Crystal	Symmetry	Case	Theory	Volume [Å³ per atom]	experimental value
tetragonal Ca1 N1 P1 Zn1	#129	-	r²SCAN	15.6	-
tetragonal As4 Hg1 Pb2 Zn1	#82	-	PBEsol	27.9	-
tetragonal In1 Y4 Zn1	#123	-	SevenNet-0 (machine-learned potential)	27.7	-
rhombohedral Hg2 S5 Zn3	#160	-	Stillinger-Weber (force field)	21.8	-
rhombohedral Ge4 Mg1 S1 Se4	#160	-	r²SCAN	22.7	-
Sr2IrZnC	P4/mmm	-	LDA	21.1	-
monoclinic As2 Cd2 Cs1 K1	#12	-	PET-MAD-S 1.6 (machine-learned potential)	32.4	-
tetragonal Al3 Co4 Ga1 Ge4	#107	-	PBEsol	13.9	-
Al6N5P	P31m	-1.2% biaxial strain in the (0001) plane	PET-OMAD-S (machine-learned potential)	11.5	-
orthorhombic Al2 As2 Ga1 Sb1	#44	biaxially strained by +1.2% in the (010) plane	PBEsol+D3(BJ)	24.9	-
Ca4SbAs	P4/mmm	-	OFR2	30.0	-
Ru2Ni3Ag	P4/mmm	-	LDA	12.1	-
orthorhombic Fe4 Pd3 Pt1	#21	-	PBEsol	13.3	-
monoclinic Br5 Cl7 Cs4 Sn4	#6	-	rev-vdW-DF2	34.8	-
orthorhombic Al4 C1 O2 S2	#36	-	r2SCAN+rVV10	16.2	-
B1 CaSe	-	-	PBEsol	25.4	-
cubic Ag1 Pd1 Rh1 Zn1	#216	-	PBEsol	14.5	-
tetragonal Al1 C1 Co2 Fe1	#123	-	HSE06	10.7	-
ThCr2Si2-type LaCo$_2$Si$_2$	#139	-	r2SCAN+rVV10	15.9	volume 16.27 Å³/atom (diffraction)
Ti3S3Se2Te	P3m1	-	r2SCAN+D3(BJ)	21.5	-
monoclinic Mg1 Pd10 Zn1	#12	-	r²SCAN	14.9	-
monoclinic Bi1 Ca3 In6 Sb2	#12	-	HSE06	27.6	-
hexagonal Mo2 P3	#187	biaxially strained by +0.75% in the (0001) plane	r²SCAN	15.7	-
hexagonal Te1 Zn1	#186	external pressure of 1 GPa	r²SCAN	28.0	Te1 Zn1 (F-43m) at ambient pressure: volume 28.22 Å³/atom (diffraction)